Formula & Symmetry & System & Functional & Volume [Å³/atom] & experiment \\
\hline
intermetallic RuCuAl4 & R-3m, #166 & - & DFT (LDA) & 16 & - \\
ordered In0.25Ga0.75P0.75As0.25 & R3m, #160 & -1% biaxial strain in the (0001) plane & GFN1-xTB (tight binding) & 23 & - \\
ordered FrBa0.5Sr0.5F3 & Fm-3m, #225 & - & MS1 & 24 & - \\
Nb & Fddd, #70 & - & PET-MAD-S 1.6 (machine-learned potential) & 18 & Nb (Im-3m): volume 17.98 Å³/atom (diffraction) \\
bridgmanite (MgSiO3) & Pnma & - & PET-MAD-S 1.6 (machine-learned potential) & 8 & volume 8.13 Å³/atom (diffraction) \\
ZrRhAs (zirconium rhodium arsenide) & F-43m, #216 & - & PET-MAD-S 1.6 (machine-learned potential) & 19 & - \\
ordered Al0.75In0.25Se & Pm-3m, #221 & +0.8% uniaxial strain along [110] & TM & 21 & - \\
Fr3CsBr4Cl4 & Amm2, #38 & - & DFT (r2SCAN) & 44 & - \\
HgMgZnS3 (mercury magnesium zinc sulfide) & Cm, #8 & - & hybrid DFT (HSE06) & 23 & - \\
ordered Ta0.75Nb0.25Pd2 & C2/m, #12 & - & DFT (r2SCAN) & 16 & - \\
palmierite-type Ba3V2O8 & - & +0.75% uniaxial strain along [1-100] & DFT (PBEsol) & 16 & unstrained Ba3V2O8 (R-3m): volume 15.70 Å³/atom (diffraction) \\
Sr2ScSbO6 & I4/m, #87 & -0.8% biaxial strain in the (110) plane & MACE-MPA-0 (machine-learned potential) & 13 & - \\